* AlB2-type BaGa2, (11-20) facet, film thickness 17.5 Å: DFT-HSE06 calculated band gap 0.00 eV
* BaSrPdAl in R3m, (11-20) surface, 11.0 Å film: DFT-HSE06 calculated band gap 0.00 eV
* CuHgSI in Pna21, no. 33, (010) facet, film thickness 8.3 Å: HSEsol calculated band gap 2.11 eV
* RhNiZn2 in Fm-3m, no. 225, (110) facet, film thickness 4.1 Å: DFT-HSE06 calculated band gap 0.00 eV
* Hf2ZrNi3PdAs4 in Cm: DFT-HSE06 calculated band gap 0.61 eV
* Pd4AgSn in C2/m, no. 12: DFT-r2SCAN calculated band gap 0.00 eV
* ZnInNO in Pmc21: GW (G₀W₀@r²SCAN) calculated band gap 0.72 eV
* CoB (cobalt monoboride) in I41/amd, no. 141, (110) facet, film thickness 5.2 Å: DFT-HSE06 calculated band gap 0.00 eV [measured: bulk CoB (Pnma): band gap 0 eV (a metal, no gap)]
* Sc3SbSe2 in C2/c, (010) surface, 17.6 Å film: r²SCAN+SOC calculated band gap 0.00 eV
* VMo4 in C2/m: DFT (LDA) calculated band gap 0.00 eV
* Fe2Ni5 in C2/c, no. 15: DFT-r2SCAN calculated band gap 0.00 eV
* In2SnGeO7 in Cm, no. 8: DD-r²SCANH calculated band gap 4.50 eV
* Sr3AgIn, (001) thin film, t_film ≈ 11 Å, surface ∥ parent {110}_tet, Ga replacing the outermost In: DFT-HSE06 calculated band gap 0.00 eV
* SrHN in I4mm, no. 107, (110) facet, film thickness 13.2 Å: HISS calculated band gap 2.30 eV
* CdZn2SSe2 in I-4m2, no. 119, (100) facet, film thickness 10.0 Å: r²SCAN+D4 calculated band gap 1.99 eV
* CaTiIr2Ge in I-4m2, (100) surface, 8.1 Å film: DFT-HSE06 calculated band gap 0.00 eV
* YPd2ZnGa2 in P-3m1: DFT-HSE06 calculated band gap 0.00 eV
* SrLaCuSe3 in P21/m, no. 11, (010) facet, film thickness 4.1 Å: DFT-HSE06 calculated band gap 2.84 eV
* Co5CuGa4 in P4/mmm, no. 123, (110) facet, film thickness 6.0 Å: DFT-HSE06 calculated band gap 0.00 eV
* HfCo2P2 in P-3m1, no. 164, (10-11) facet, film thickness 13.9 Å: vdW-DF-cx calculated band gap 0.00 eV
* orthorhombic CoSe2 in Pnnm, (010) surface, 17.2 Å film: DFT-HSE06 calculated band gap 0.00 eV [measured: bulk CoSe2 (Pa-3): band gap 0 eV (a metal, no gap)]
* SbGaS2Te in Cc, no. 9: HISS calculated band gap 1.81 eV
* VSe2 (vanadium diselenide) in Cmce, no. 64, ultrathin sheet, 4-layer: rVV10 calculated band gap 0.00 eV
* Mg4RhNi in P4/mmm, (110) surface, 8.8 Å film: DFT-HSE06 calculated band gap 0.00 eV